Calculated properties

Formula & Space group & System & Functional & Remark & Result & measured \\
\hline
SnS$_{2}$ & - & freestanding sheet & PET-OMAD-S (machine-learned potential) & without LO-TO splitting & highest optical phonon frequency at Γ 351 cm-1 & - \\
Ba$_{3}$SnO$_{4}$ & - & freestanding sheet, uniaxial strain of +2% parallel to the shortest primitive vector, no Poisson relaxation & PBEsol & doubtful & ionisation energy 3.59 eV & - \\
Pb$_{2}$Zr$_{2}$N$_{3}$Cl$_{3}$ & Pmm2 & - & PET-MAD-S 1.6 (machine-learned potential) & doubtful: it relaxed to a cell whose proportions differ from the given one's by over 8% & formation energy from the elements -0.83 eV per atom & - \\
cubic AgIn$_{5}$S$_{8}$ & - & -1% isotropic strain within the (001) plane & SevenNet-0 (machine-learned potential) & - & average volume per atom 23.7 A^3/atom & - \\
CdZnBi$_{4}$ & F222 & - & vdW-DF-cx & doubtful & D(E) averaged from about 0.2 eV below to about 0.2 eV above E$_{F}$ 0.141 states/eV per atom & - \\
Na$_{2}$SO & P$\bar{6}$m2 & under an applied pressure of 5 GPa & PBE & - & computed minimum direct energy gap 1.141 eV & - \\
Sc$_{2}$Ni$_{5}$B$_{4}$ & Pbam & - & PBE & - & computed E$_{g}$ sampled on the k-grid (possibly larger than the full-zone gap, set to 0 when less than 0.1 eV) 0.00 eV & - \\
HfV$_{3}$O$_{8}$ & P$\bar{4}$m2 & - & PW91 & - & D(E) averaged from about 0.4 eV below to about 0.4 eV above E$_{F}$ 0.513 states/eV per atom; spin polarisation of the electronic states near the Fermi level 97.99 %; maximum local spin moment 1.112 Bohr magnetons & - \\
Cr$_{2}$FeCoO$_{6}$ & R3 & - & PBEsol & - & formation energy from the elements -1.52 eV per atom & - \\
vacancy-ordered double perovskite Cs$_{2}$PbCl$_{6}$ & - & under an applied pressure of 6 GPa & LDA & - & average volume per atom 24.0 A^3/atom & Cs2PbCl6 (Fm-3m) at ambient pressure: volume = 31.38 Å³/atom (diffraction) \\
Be$_{4}$I$_{5}$Br$_{3}$ & P1 & -0.5% isotropic strain within the (001) plane & r2SCAN+D3(BJ) & - & electron band mass 0.87 m0 & - \\
CuIn$_{5}$S$_{4}$Se$_{4}$ & Cmm2 & uniaxial strain ε = -1.5% along [010] & r2SCAN & - & unit cell dimension a 7.989 Å; unit-cell edge length b 8.075 Å; lattice constant c 11.44 Å; calculated density 4.870 g/cc; nearest-neighbor distance averaged over all atoms 2.462 Å; smallest first-neighbour distance of indium 2.451 Å & - \\